PET-OMat-S (machine-learned potential) gives Sr2ZrCrO6 [P4/mmm] a volume of 13 Å³ per atom.

LDA predicts that InAl2As2Sb [Imm2] (+0.8% uniaxial strain along [010]) has a volume of 26 Å³ per atom.

GGA-PBEsol gives VTa₂NbO₈ [#65] (biaxially strained by -3% in the (010) plane) a volume of 11 Å³ per atom.

r²SCAN predicts that LaBiAl₂O₆ [#132] (biaxially strained by -2% in the (001) plane) has a volume of 11 Å³ per atom.

PET-MAD-S 1.6 (machine-learned potential) gives wurtzite ZnSe (biaxially strained by +1% in the (0001) plane) a volume of 23 Å³ per atom. In the lab, unstrained ZnSe (P63mc) shows a volume of 22.39 Å³/atom (diffraction).

GGA-PBEsol gives Na₆SiWO₈ [#3] (biaxially strained by +1% in the (100) plane) a volume of 12 Å³ per atom.

SevenNet-0 (machine-learned potential) gives Mn6SnGeC2 [P4/mmm] (+2% uniaxial strain along [001]) a volume of 12 Å³ per atom.

GGA-PBE predicts that Cd₅HgTe₆ [#12] (at a pressure of 3 GPa) has a volume of 28 Å³ per atom.

LDA predicts that RuAl₂ [#139] has a volume of 13 Å³ per atom.

PET-OMAD-S (machine-learned potential) predicts that ordered CdS₀.₅Te₀.₅ [#166] has a volume of 23 Å³ per atom.

PET-OMat-S (machine-learned potential) predicts that La4Y2O9 [C2/m] (-2.25% biaxial strain in the (001) plane) has a volume of 15 Å³ per atom.

bond-order (force field) gives ordered Cd₀.₅Zn₀.₅Te [#115] a volume of 31 Å³ per atom.

GGA-PBEsol predicts that cubic RbMnF₃ has a volume of 15 Å³ per atom.

r²SCAN predicts that Au₂Cu₂In₃Sn [#25] (biaxially strained by +1% in the (001) plane) has a volume of 20 Å³ per atom.

LDA predicts that Ta₃WC₄ [#15] (-0.8% uniaxial deformation along [100]) has a volume of 11 Å³ per atom.

GGA-PBE predicts that GeScSbSe₂Te₂ [#119] has a volume of 29 Å³ per atom.

GGA-PBE gives ordered CdSe₀.₅Te₀.₅ [#156] a volume of 33 Å³ per atom.

GGA-PBEsol predicts that Zr₂CN [#15] has a volume of 12 Å³ per atom.

PET-OMAD-S (machine-learned potential) gives NiAs-type NiBi [P63/mmc] a volume of 19 Å³ per atom.

PET-OMAD-S+D3(BJ) (machine-learned potential) predicts that orthorhombic SiS2 [Ibam] (at 4 GPa) has a volume of 19 Å³ per atom. Experiment gives SiS2 (Ibam) at ambient pressure a volume of 24.96 Å³/atom (diffraction).

BLYP predicts that B1 NbC (at a pressure of 4.5 GPa) has a volume of 12 Å³ per atom. In experiments on NbC (Fm-3m) at ambient pressure, the volume is 11.16 Å³/atom (diffraction).

revTPSS predicts that pyrite-type SiP₂ [#205] has a volume of 15 Å³ per atom. Experiment gives SiP2 (Pa-3) a volume of 15.36 Å³/atom (diffraction).

GFN1-xTB (tight binding) predicts that GaB₃N₂As₂ [#156] has a volume of 11 Å³ per atom.

r²SCAN predicts that ordered Mg₀.₄Zn₀.₆O [#8] (biaxially strained by +2.4% in the (001) plane) has a volume of 12 Å³ per atom.

GFN1-xTB (tight binding) predicts that ordered Sn₀.₂₅Ge₀.₇₅ [#156] (biaxially strained by +1.6% in the (0001) plane) has a volume of 27 Å³ per atom.

MACE-MPA-0+D3(BJ) (machine-learned potential) predicts that Zn3InGaO6 [R3m] (+3.6% biaxial strain in the (0001) plane) has a volume of 13 Å³ per atom.

LDA predicts that ordered Ga₀.₅Al₀.₅Sb [#115] (+3% uniaxial deformation along [110]) has a volume of 28 Å³ per atom.

GGA-PBEsol gives LaBrCl2 [Pm] (+1.5% uniaxial strain along [100]) a volume of 27 Å³ per atom.

GGA-PBE gives AlB2-type VB₂ a volume of 8 Å³ per atom. As measured, it has a volume of 7.93 Å³/atom (295 K, diffraction).

LDA gives defect chalcopyrite HgGa₂Se₄ a volume of 25 Å³ per atom.

LDA gives Ni₃In₂PBr [#160] (biaxially strained by +2% in the (0001) plane) a volume of 16 Å³ per atom.

GGA-PBE predicts that ordered Cd₀.₅Zn₀.₅O [#160] (biaxially strained by +0.5% in the (0001) plane) has a volume of 15 Å³ per atom.